Calculated properties

In experiments on GeF4 (I-43m), the volume is 16.50 Å³/atom (diffraction). At the r2SCAN+D3(BJ) level, GeF4 (tetrafluorogermane) [C2/c, no. 15] shows a mean atomic volume of 13.9 Å^3/atom.
According to DFT (LDA), IrB2 (iridium diboride) [Pmmn, no. 59] (remark: doubtful: it includes the strain energy of another functional's geometry) has a formation enthalpy of -0.10 eV/atom.
According to DFT-PBEsol, La4Co4AlGa [C2] has a mean atomic volume of 19.4 Å^3/atom.
At the SevenNet-0 (machine-learned potential) level, Al6IrSm [P4/mmm, no. 123] (remark: not the ground state; without LO-TO splitting) shows an ω_max(Γ) of 435 1/cm.